Computed values

When ScTi$_{2}$InC (P4/mmm) is calculated with DFT-r2SCAN, the cell parameter a is 4.263 Å, the unit cell dimension c is 4.471 Å, the calculated density is 5.468 g/cm3 and the avg. NN distance r$_{NN}$ is 2.329 Å.
When Ti$_{3}$RuAg$_{4}$ (P4/mmm) is calculated with vdW-DF-cx (remark: doubtful: it includes the strain energy of another functional's geometry), the formation energy is -0.14 eV atom⁻¹.
We ran DFT-PBEsol on BeCuAuSiSe$_{4}$ (I$\bar{4}$) (remark: doubtful: the gap is so narrow that the bands may be inverted) and found that its m$_{e}$* is 0.06 m₀.
We ran rVV10 on HgCPN (P2$_{1}$/m) and found that its polycrystalline transverse sound velocity is 1.182 km s⁻¹ and its Debye temperature from elastic constants is 143.4 K.
When calcium dioxide (CaO$_{2}$) (Cmcm) (biaxially strained by -1.5% in the (001) plane) is calculated with HSEsol, the theoretical E$_{gap}$ is 4.42 eV.
We ran PET-OMAD-S (machine-learned potential) on Zr$_{3}$NiO (Cmcm) (biaxially strained by -0.75% in the (010) plane) and found that its lowest ω$_{opt}$(Γ) (< 0 if imaginary) is 104.9 1/cm.
When HfSn2Te6 (P-3m1) (-1% biaxial strain in the (0001) plane) is calculated with rVV10, the mean atomic volume is 32.5 Å3/atom.
When Ca$_{4}$Pt (Pm$\bar{3}$m) is calculated with vdW-DF3-opt2, the mean atomic volume is 35.2 Å3/atom.
When gamma-tellurium(IV) oxide is calculated with r2SCAN+rVV10, the theoretical direct band gap is 3.595 eV. When TeO2 (alpha-TeO2 (paratellurite), P41212) is measured, the smallest direct gap is 3.79 eV (powder, diffuse reflectance spectroscopy).
We ran HSE03 on TaPd$_{2}$Ni (P4/mmm) (-3.6% biaxial strain in (001), no Poisson relaxation) and found that its density of states within about 0.2 eV of the Fermi energy is 0.671 states/eV per atom, its degree of spin polarisation around E$_{F}$ is 75.39 %, its largest local magnetic moment (spin contribution) is 0.423 μ_B, its total energy per atom referenced to zero strain is 63.58 meV/atom and its avg. in-plane stress (+ = tension) is -21.80 GPa.
When Mg2NbAu3 (P4/mmm) is calculated with r2SCAN-L, the mean atomic volume is 17.6 Å3/atom.
When Mg$_{2}$ScPd$_{3}$ (P4/mmm) (+3% [110] uniaxial strain) is calculated with PET-OMAD-S (machine-learned potential), the lowest ω$_{opt}$(Γ) (< 0 if imaginary) is 83.30 1/cm.
When KCdIrH$_{6}$ (F$\bar{4}$3m) is calculated with DFT-HSE06, the theoretical E$_{gap}$ is 4.55 eV.
When ordered KTa$_{0.5}$Nb$_{0.5}$O$_{3}$ (Imm2) is calculated with DD-r2SCANH+SOC, the theoretical E$_{gap}$ is 4.08 eV. Measurements on KTa0.5Nb0.5O3 (alloy) find a band gap of 3.6 eV.
We ran rev-vdW-DF2 on LaCu4In (F-43m) (remark: doubtful: it includes the strain energy of another functional's geometry) and found that its formation energy is -0.22 eV atom⁻¹.
We ran PET-OMAD-S+D3(BJ) (machine-learned potential) on ordered In$_{0.25}$Ga$_{0.75}$Te$_{0.75}$S$_{0.25}$ (P3m1) and found that its bulk modulus is 35 GPa.
When TiMoSi (P4/nmm) is calculated with RPA@r2SCAN, the formation energy is -0.45 eV atom⁻¹.
We ran SCAN+rVV10 on Ag$_{3}$CuS$_{2}$ (R$\bar{3}$m) and found that its theoretical E$_{gap}$ is 1.73 eV. When Ag3CuS2 (room-temperature tetragonal, I41/amd) is measured, the band gap is 1.05 eV (powder, 300 K, diffuse reflectance).
When SbAsS$_{3}$ (Pmn2$_{1}$) is calculated with rVV10 (remark: without LO-TO splitting), the maximum zone-center phonon frequency (no LO-TO splitting) is 345 1/cm.
We ran DFT-r2SCAN on CaB$_{2}$C$_{2}$ (I4/mcm) and found that its lattice thermal conductivity at 300 K, averaged over x, y and z is 35.97 W/(m·K), its phonon thermal conductivity κ$_{ph}$ in the plane normal to c at 300 K is 46.12 W/(m·K), its c-axis phonon thermal conductivity κ$_{ph}$ at T = 300 K is 15.68 W/(m·K) and its lattice thermal conductivity (κ$_{xx}$ + κ$_{yy}$ + κ$_{zz}$)/3 at 300 K with one isotope per element is 39.96 W/(m·K).
We ran DFT-HSE06 on LaTaAsO (P4/nmm) and found that its lowest ω$_{opt}$(Γ) (< 0 if imaginary) is -74.42 1/cm.
We ran MACE-MPA-0 (machine-learned potential) on NiAs-type niobium(II) sulfide (P6$_{3}$/mmc) (biaxially strained by -1.5% in the (10$\bar{1}$0) plane) (remark: without LO-TO splitting) and found that its maximum zone-center phonon frequency (no LO-TO splitting) is 396 1/cm.
When ordered K$_{1.75}$Na$_{0.25}$Se (P$\bar{4}$3m) is calculated with DFT-PBEsol, the formation energy is -1.06 eV atom⁻¹.
We ran DFT-HSE06 on HfMnCuRh (F$\bar{4}$3m) and found that its density of states within about 0.2 eV of the Fermi energy is 0.488 states/eV per atom, its degree of spin polarisation around E$_{F}$ is 9.27 % and its largest local magnetic moment (spin contribution) is 4.415 μ_B.
When SrLa$_{2}$ZrO$_{6}$ (R3) is calculated with mBEEF, the direction-averaged hole mass m$_{h}$ (harmonic mean) is 2.269 m₀.
We ran PBEsol+DMFT on NiPdZn2As2 (P-4m2) (+1.5% uniaxial strain along [100]) and found that its theoretical E$_{gap}$ is 0.00 eV.
We ran DFT-r2SCAN on ordered In$_{0.25}$Al$_{0.75}$P$_{0.25}$Sb$_{0.75}$ (R3m) and found that its lowest ω$_{opt}$(Γ) (< 0 if imaginary) is 42.41 1/cm.
We ran PET-MAD-S 1.6 (machine-learned potential) on InGaAl₄P₆ (P3m1) and found that its mean atomic volume is 21.3 Å3/atom.
When TiSi$_{3}$C$_{4}$ (P3m1) (+1.6% [1$\bar{1}$00] uniaxial strain) is calculated with DFT-r2SCAN, the cell parameter a is 3.161 Å, the unit cell dimension c is 10.38 Å, the calculated density is 3.363 g/cm3, the avg. NN distance r$_{NN}$ is 1.908 Å, the minimum first-shell distance around C is 1.879 Å and the longest C bond length in the first coordination shell is 2.075 Å.
When Ti$_{2}$WPt (Fm$\bar{3}$m) is calculated with DFT-HSE06, the ⟨v$_{F}$⟩ is 4.269 10⁵ m/s, the modulus of rigidity (Hill average) is 109.2 GPa, the Young's modulus (Voigt–Reuss–Hill average) is 281.5 GPa, the c$_{11}$ is 406.3 GPa, the c$_{12}$ is 131.0 GPa and the c$_{44}$ is 93.44 GPa.
When ordered Ga$_{0.5}$Al$_{0.5}$BN$_{2}$ (R3m) (biaxially strained by -1% in the (0001) plane) is calculated with DSH, the theoretical direct band gap is 5.680 eV.
When BaLaS$_{2}$F (P4/nmm) (biaxially strained by +0.5% in the (100) plane) is calculated with DFT-HSE06, the unit cell dimension c is 14.76 Å, the calculated density is 4.540 g/cm3, the avg. NN distance r$_{NN}$ is 2.693 Å, the minimum first-shell distance around La is 2.595 Å, the longest La bond length in the first coordination shell is 2.595 Å and the ε$_{⊥}$ (normal to the (100) plane) is -0.334 %.